Computed values

Compound  Symmetry  System  Theory  Remark  Result  experiment
ZrReSe<sub>3</sub>Te  P3m1  at 4 GPa  MS-B86bl  -  density of states within about 0.2 eV of the Fermi level 0.639 states/eV per atom  -
Sc6As2PSe3  C2/m  +2.4% uniaxial strain along [100]  r2SCAN  -  lowest optical phonon at the zone centre (negative if imaginary) 99.14 cm⁻¹  -
Mo2Ge3  I4/mmm  -  PBEsol  -  elastic constant C33 336.8 GPa; elastic constant C44 38.28 GPa; Drude plasma energy (mean over directions) 4.695 eV; Drude plasma energy (in the basal plane) 4.617 eV; Drude plasma energy (along c) 4.848 eV; resistivity times mean free path, ρλ (mean over directions) 11.39 10⁻¹⁶ Ω m²  -
Ag<sub>2</sub>Au<sub>2</sub>SnPbO<sub>4</sub>  C2  -  LAK  doubtful: it includes the strain energy of another functional's geometry  formation energy -0.8 eV/atom  -
CdZn5S4Se2  P3m1  -  Stillinger-Weber (force field)  -  shear modulus (Hill average) 33.69 GPa; Young's modulus (Hill average) 88.71 GPa; elastic constant C11 125.1 GPa; elastic constant C12 56.47 GPa; elastic constant C13 56.20 GPa; elastic constant C33 138.3 GPa  -
HgSbP  Cm  +0.8% uniaxial strain parallel to [010]  r2SCAN+D3(BJ)  -  lattice constant a 6.391 Å; lattice constant b 3.723 Å; lattice constant c 7.402 Å; density 6.961 g/cm³; mean distance to the nearest neighbour 2.836 Å; shortest distance from Hg to its first shell of neighbours 3.374 Å  -
VNbCSn  P-6m2  -  PET-MAD-S 1.6 (machine-learned potential)  -  bulk modulus 137 GPa  -
SrMg<sub>2</sub>Cu  R3m  -  r2SCAN+SOC  -  density of states within about 0.2 eV of the Fermi level 0.629 states/eV per atom; mean Fermi velocity 5.863 10⁵ m/s  -
MgTeO<sub>4</sub>  I-4  -  HISS  -  computed smallest direct gap 6.263 eV; shear modulus (Hill average) 7.27 GPa; Young's modulus (Hill average) 17.69 GPa; elastic constant C11 27.93 GPa; elastic constant C12 -5.18 GPa; elastic constant C13 7.27 GPa  -
HfSnTiSe6  Cm  -  OFR2  -  computed band gap 0.3 eV  -
PbSn<sub>2</sub>ZnS<sub>4</sub>  Cm  -1.5% biaxial strain parallel to (100)  HSEsol  -  computed band gap 1.2 eV  -
Zr<sub>2</sub>AuAg  I4/mmm  -  r2SCAN  -  formation energy -0.3 eV/atom  -
TiIrGe  P-6m2  -  PBEsol  -  resistivity times mean free path, ρλ (mean over directions) 9.652 10⁻¹⁶ Ω m²; resistivity times mean free path, ρλ (in the basal plane) 14.03 10⁻¹⁶ Ω m²; resistivity times mean free path, ρλ (along c) 5.943 10⁻¹⁶ Ω m²; Poisson's ratio (Hill average) 0.324; longitudinal speed of sound in a polycrystal 5.258 km/s; transverse speed of sound in a polycrystal 2.681 km/s  -
BaCl<sub>4</sub>  P-1  -  r2SCAN  -  formation energy -1.8 eV/atom  -
LuAlBr<sub>6</sub>  C2  -  LDA  -  mean electron effective mass 0.60 m_e  -
SrYAgSe<sub>3</sub>  Cmcm  -  r2SCAN+SOC  -  mean electron effective mass 0.70 m_e  -
Rb<sub>2</sub>NaAuO  P4/mmm  -  HSE06  -  computed band gap 1.7 eV  -
RuPd5  P-62m  -1.5% uniaxial strain along [11-20]  r2SCAN+rVV10  doubtful: the average over energy may be far from the value at the Fermi level itself, and can even change the other way  density of states within about 0.2 eV of the Fermi level 1.790 states/eV per atom  -
Ti2SiC  P4/mmm  -0.5% uniaxial strain along [100]  HSE06  -  density of states within about 0.2 eV of the Fermi level 0.103 states/eV per atom; energy relative to the unstrained cell 0.296 meV/atom; uniaxial stress, positive in tension -1.440 GPa  -
Sr<sub>2</sub>Mg<sub>2</sub>SiGe  P4mm  -0.75% uniaxial strain parallel to [110]  PBEsol  without LO-TO splitting  highest zone-center phonon frequency 290 cm-1  -
Sr<sub>3</sub>Ga<sub>2</sub>SnGe  Imm2  -  MS-PBEl  -  volume 30 Å³/atom  -
Cd2HgMgSe4  Pmm2  on the lattice of Cd2HgMgS4  HSE06  -  computed smallest direct gap 1.709 eV  -
ZrRu<sub>3</sub>B  Pm-3m  -  MS1  -  density of states within about 0.2 eV of the Fermi level 0.382 states/eV per atom  -
α-cristobalite silica  -  +1% biaxial strain parallel to (110)  HSE06  -  volume 15 Å³/atom  unstrained SiO2 (P41212): volume 14.36 Å³/atom (301 K, diffraction)